{"compound": "zinc-blende GaAs", "space_group": "F-43m", "method": "r2SCAN", "hole mass (harmonic mean over directions) [m_e]": 0.116, "observed": "hole mass = 0.5 m_e (averaged)"}
{"compound": "InP", "system": "at 4 GPa", "method": "WC", "hole mass (harmonic mean over directions) [m_e]": 0.145, "observed": "InP (F-43m) at ambient pressure: hole mass = 0.64 m_e (density-of-states)"}
{"compound": "cubic Li3Sb", "system": "+0.8% uniaxial strain along [110]", "method": "PBE", "mean electron mass [m_e]": 0.37}
{"compound": "Al2NP", "space_group": "P-4m2, no. 115", "method": "LDA", "elastic Debye temperature [K]": 641.0}
{"compound": "scheelite-type CaMoO4", "method": "PBEsol", "theoretical band gap [eV]": 3.35, "observed": "band gap = 3.79 eV (tetragonal scheelite, powder, UV-vis diffuse reflectance)"}
{"compound": "Ga2PSb", "space_group": "P-4m2, no. 115", "method": "LDA", "volume [Å³/atom]": 23.6}
{"compound": "WIr2Al", "space_group": "P4/mmm, no. 123", "method": "PBE", "energy of formation [eV/atom]": -0.60}
{"compound": "zinc-blende SiGe", "space_group": "F-43m", "system": "-0.5% biaxial strain in the (001) plane", "method": "GW (G₀W₀@PBEsol)", "theoretical smallest direct gap [eV]": 2.600}
{"compound": "AlB2-type ScB2", "space_group": "P6/mmm", "system": "+1.5% shear strain between [11-20] and [0001]", "method": "r2SCAN", "phonon-limited resistivity at 300 K [μΩ cm]": 8.8, "observed": "unstrained ScB2 (P6/mmm): resistivity = 15 μΩ cm (295 K)"}
{"compound": "RuMg", "space_group": "P-6m2, no. 187", "method": "PBEsol", "Drude plasma energy (mean over directions) [eV]": 5.622, "Drude plasma energy (in the basal plane) [eV]": 5.906, "Drude plasma energy (along c) [eV]": 5.008, "resistivity times mean free path, ρλ (mean over directions) [10⁻¹⁶ Ω m²]": 7.390, "resistivity times mean free path, ρλ (in the basal plane) [10⁻¹⁶ Ω m²]": 6.621, "resistivity times mean free path, ρλ (along c) [10⁻¹⁶ Ω m²]": 9.627}
{"compound": "HfPtSi", "space_group": "F-43m, no. 216", "method": "LDA", "elastic constant C44 [GPa]": 88.80, "Poisson's ratio (Hill average)": 0.326, "longitudinal speed of sound in a polycrystal [km/s]": 4.784, "transverse speed of sound in a polycrystal [km/s]": 2.432, "elastic Debye temperature [K]": 309.2}
{"compound": "Nb2IrCu", "space_group": "Pmm2", "method": "RPBE", "density of states within about 0.2 eV of the Fermi level [states/eV per atom]": 0.835, "mean Fermi velocity [10⁵ m/s]": 3.306}
{"compound": "rock-salt ZrN", "system": "+1.2% biaxial strain in the (001) plane", "method": "LDA+SOC", "density of states within about 0.2 eV of the Fermi level [states/eV per atom]": 0.332, "mean Fermi velocity [10⁵ m/s]": 10.16}
{"compound": "InAl2P2As", "space_group": "I-4m2, no. 119", "system": "+1.5% biaxial strain in the (001) plane", "method": "PBEsol+D3", "volume [Å³/atom]": 23.1}
{"compound": "ScAl2N3", "space_group": "I-4m2", "method": "optB88-vdW", "mean electron mass [m_e]": 0.48}
{"compound": "WC-type MoP", "method": "AM05", "volume [Å³/atom]": 14.0, "observed": "volume = 14.35 Å³/atom (diffraction)"}
{"compound": "L12 ZrAl3", "space_group": "Pm-3m, no. 221", "method": "r2SCAN", "remark": "doubtful", "electron-phonon coupling constant λ": 0.401}
{"compound": "Li", "space_group": "Fm-3m, no. 225", "method": "PBEsol", "phonon-limited resistivity at 300 K [μΩ cm]": 9.8, "observed": "Li (Im-3m): resistivity = 9.35 μΩ cm (298 K)"}
{"compound": "TiMoAlC", "space_group": "P63mc, no. 186", "method": "r2SCAN", "phonon-limited resistivity at 300 K [μΩ cm]": 27.0}
{"compound": "AlBNAs", "space_group": "R3m, no. 160", "system": "at 4 GPa", "method": "HSE06", "theoretical band gap [eV]": 0.92}
{"compound": "cristobalite-like BPO4", "system": "+1% biaxial strain in the (100) plane", "method": "HSE06@PBE", "theoretical band gap [eV]": 9.44}
{"compound": "HfPd2Si2", "space_group": "I4/mmm, no. 139", "system": "on the lattice of HfNi2Si2", "method": "PBEsol", "density of states within about 0.2 eV of the Fermi level [states/eV per atom]": 0.468}
{"compound": "LaPb3", "space_group": "Pm-3m", "system": "at 2 GPa", "method": "PET-OMAD-S (machine-learned potential)", "remark": "without LO-TO splitting", "top optical phonon [cm-1]": 113}
{"compound": "TiWAl2", "space_group": "P4/mmm", "method": "r2SCAN", "lowest optical phonon at the zone centre (negative if imaginary) [cm⁻¹]": 118.9}